DFT results

crystal & space group & system & method & result & lab value \\
\hline
zinc blende gallium phosphide(110) & - & 11.5 Å thick film & MS2 & valence band maximum below the vacuum level 5.58 eV & ionisation energy 6.01 eV ((110) face) \\
PtCu2(001) & I4/mmm & 14.7 Å thick film & PBEsol & work function 4.51 eV & - \\
CuPt-ordered In0.5Ga0.5P(11-20) & R3m & 8.0 Å thick film & HSE06@PBE & calculated electronic band gap 1.96 eV & bulk In0.5Ga0.5P (CuPt-ordered, R3m): band gap 1.85 eV (298 K, ordered alloy, smallest gap observed) \\
2H-molybdenum ditelluride & - & freestanding sheet, 3-layer & LDA & conduction-band effective mass 0.52 m_0 & - \\
ordered Zr0.5Ti0.5O2(100) & I-4m2 & 9.7 Å thick film & rigid-ion Morse (force field) & specific surface energy 1.79 J m-2 & - \\
TiMo & Cmmm & neutral Ti vacancy, 32-atom cell & PBEsol & DOS within ~0.4 eV of EF 1.075 states/eV per atom & - \\
pyrite-type palladium diselenide & - & - & PBE & DOS within ~0.4 eV of EF 0.558 states/eV per atom & - \\
Sc3InN4 & C2/m & (010) surface, 4.8 Å film & PBEsol & specific surface energy 2.78 J m-2 & - \\